Calculated properties

At the PBE level, MoWO6 [Amm2, #38] (under 4.5 GPa pressure) shows a volume of 14.0 Å³ per atom. According to HSE06@PBE, GeSi5 [Pmma] has a calculated band gap of 1.14 eV. At the r2SCAN level, Sr5Si3 [I4/mcm, #140] ((001)-plane biaxial strain: +1.5%) (remark: doubtful) shows a density of states within about 0.4 eV of the Fermi level of 0.386 states/eV per atom. When NbNaO3 (Pbcm) is measured, the formation enthalpy is -1315.9 kJ/mol (298 K). According to SevenNet-0 (machine-learned potential), NbNaO3 [P4mm, #99] has an energy of formation of -2.44 eV per atom. According to PET-OMAD-S (machine-learned potential), GaSc4N5 [I4/mmm, #139] has a volume of 10.9 Å³ per atom. According to PBE, Ti2CN [P4/mmm, #123] ((001)-plane biaxial strain: +3%) has a volume of 10.3 Å³ per atom. According to PBE+D3, CuBiO2 [P3m1] (at 4 GPa) (remark: doubtful) has a mean electron mass of 0.55 electron masses. In experiments on Cr2CdS4 (Fd-3m), the ordered moment is 3 μB (normal cubic spinel, single crystal, for Cr, 2 K, SQUID magnetometry). According to r²SCAN+rVV10, spinel Cr2CdS4 [Fd-3m, #227] has a hole mass (harmonic mean over directions) of 4.336 m_e and a largest spin moment on one atom of 2.791 μB.